Experiment gives La3CuGeSe7 (P63) a band gap of 2.0 eV (hexagonal, approximate value). When La₃CuGeSe₇ (P6₃, #173) (after r2SCAN+rVV10 structural relaxation) is calculated with LC-ωPBE, the theoretical direct band gap is 6.76 eV. When YbAgGe (P6̄2m, #189) is calculated with vdW-DF2, the bulk elastic modulus is 45 GPa. Experimentally, CaZrO3 (Pm-3m) has a volume of 12.99 Å³/atom (diffraction). We ran LDA on cubic perovskite CaZrO₃ and found that its volume per atom is 13 Å^3/atom. We ran HSE06+D3 on cryolite (Na₃AlF₆) and found that its theoretical direct band gap is 9.55 eV. Experimentally, MgCO3 (R-3c) has a = 4.633, c = 15.016 Å (magnesite). We ran B3LYP on magnesite (MgCO₃) (R3̄c, #167) and found that its unit cell dimension a is 4.657 Å and its lattice constant c is 15.174 Å. Experiment gives Cu2ZnSnSe4 (I-4) a band gap of 1.0 eV. When stannite Cu₂ZnSnSe₄ is calculated with HSE06, corrected for spin-orbit coupling, the theoretical direct band gap is 0.61 eV. When AlBr₃ (P2₁/c, #14) is calculated with vdW-DF-cx, the unit cell dimension a is 7.446 Å, the cell parameter along the b axis is 7.052 Å, the lattice constant c is 10.199 Å and the β angle is 96.56 degrees. Measurements on YRh2 (Fd-3m) find a formation enthalpy of -196.2 kJ/mol (powder, direct synthesis calorimetry at 1473 K). When YRh2 (Fd-3m) is calculated with PBE+D3, the formation energy per atom is -0.7 eV atom⁻¹. We ran r2SCAN on alpha-NiS (P6₃/mmc, #194) (remark: in its own antiferromagnetic order) and found that its net spin moment is 0.0 Bohr magnetons per atom. In experiments on NaF (Fm-3m), the band gap is 11.6 eV (NaCl structure). When B1 NaF is calculated with PBE0, the theoretical direct band gap is 9.24 eV. As measured, Ta2AlC (P63/mmc) has a shear modulus of 121 GPa (211 MAX phase), a Young's modulus of 292 GPa (polycrystal, experiment) and a Poisson's ratio of 0.2 (211 MAX phase). We ran HSE06+D3 on Ta2AlC MAX phase (P63/mmc) and found that its G_iso is 141 GPa, its polycrystalline elastic modulus E is 350 GPa, its polycrystalline Poisson's ratio ν is 0.241, its C11 is 380 GPa, its C12 is 151 GPa and its C13 is 145 GPa. We ran r2SCAN+rVV10 on La₅Ge₃ (P6₃/mcm, #193) and found that its net spin moment is 0.2 Bohr magnetons per atom.